Computed values

DFT (r2SCAN) gives Dy5Ga3 in I4/mcm (remark: 4f levels left out) a calculated band gap of 0.00 eV. r2SCAN+U predicts that Fr2AgNiF6 (francium silver nickel fluoride) in I4/mmm has a calculated band gap of 0.67 eV. hybrid DFT (HSE06) predicts that Ba5TeS4 in C2/m has a calculated band gap of 2.50 eV. hybrid DFT (HSE06) gives Ag3F4 (silver fluoride) in P63/m a calculated band gap of 0.00 eV. DFT (r2SCAN) predicts that Ca2CeZrAs4 (calcium cerium zirconium arsenide) in P2/m has a calculated band gap of 0.28 eV. hybrid DFT (HSE06) gives Li2LaCeF8 in I-4 a calculated band gap of 4.87 eV. hybrid DFT (HSE06) gives Cs3RhBr6 in C2/m a calculated band gap of 3.17 eV. hybrid DFT (HSE06) predicts that K2CrHf2Se6 (potassium chromium hafnium selenide) in C2/m has a calculated band gap of 1.27 eV. hybrid DFT (HSE06) gives C4H16Cl4N2O2Pd in P21/c a calculated band gap of 3.57 eV. DFT (r2SCAN) gives La2Ni3ZnGe4 (lanthanum nickel zinc germanide) in P-4m2 a calculated band gap of 0.00 eV. hybrid DFT (HSE06) predicts that RbKGa2Cl8 (rubidium potassium gallium chloride) in R-3 has a calculated band gap of 6.15 eV. DFT (r2SCAN) predicts that TaV2B (tantalum vanadium boride) in Cmcm has a calculated band gap of 0.00 eV. hybrid DFT (HSE06) predicts that YCuOTe in P4/nmm has a calculated band gap of 2.13 eV. hybrid DFT (HSE06) gives BaCuAlP2 (barium copper aluminum phosphide) in Cmme a calculated band gap of 0.86 eV. hybrid DFT (HSE06) predicts that Ba2S3 in Cm has a calculated band gap of 2.92 eV. hybrid DFT (HSE06) gives ScTe2 (scandium telluride) in Immm a calculated band gap of 0.00 eV. hybrid DFT (HSE06) predicts that MgAuF6 in C2/c has a calculated band gap of 2.47 eV. GW (G₀W₀@r2SCAN) predicts that ditantalum pentoxide in Pmmn has a calculated band gap of 4.19 eV. In experiments on Ta2O5 (Amm2), the band gap is 4.0 eV (powder, diffuse reflectance). hybrid DFT (HSE06) predicts that LiHg2Cl5 (lithium mercury chloride) in P1 has a calculated band gap of 3.71 eV. hybrid DFT (HSE06) gives KNaZnP2O7 in P21/c a calculated band gap of 6.26 eV. hybrid DFT (HSE06) predicts that RbNdSi(CN2)4 in I-4 (remark: 4f levels left out) has a calculated band gap of 5.46 eV. hybrid DFT (HSE06) predicts that Sr6N3Br2Cl in P-3m1 has a calculated band gap of 2.93 eV. hybrid DFT (HSE06) predicts that Nb3Sb3O13 in Cm has a calculated band gap of 3.91 eV. hybrid DFT (HSE06) predicts that Fr2AgBiI6 (francium silver bismuth iodide) in Fm-3m has a calculated band gap of 1.39 eV. hybrid DFT (HSE06) predicts that Fe6OF11 in P1 has a calculated band gap of 1.82 eV. hybrid DFT (HSE06) gives Ba2NdWO6 (barium neodymium tungsten oxide) in C2/m (remark: 4f levels left out) a calculated band gap of 0.87 eV. DFT (r2SCAN) gives Zr6CoGa2H10 (zirconium cobalt gallium hydride) in P-62c a calculated band gap of 0.00 eV. hybrid DFT (HSE06) gives LiNH2SO3 in Pca21 a calculated band gap of 7.46 eV. hybrid DFT (HSE06) gives CuMgAs2O7 in P21/c a calculated band gap of 4.31 eV. hybrid DFT (HSE06) predicts that K2VW3O12 (potassium vanadium tungsten oxide) in C2/m has a calculated band gap of 2.36 eV. DFT (r2SCAN) predicts that the Ni-Rh-Ir compound NiRh4Ir4 in I4/mmm has a calculated band gap of 0.00 eV. r2SCAN+U gives titanium(III) borate in C2/c a calculated band gap of 1.56 eV.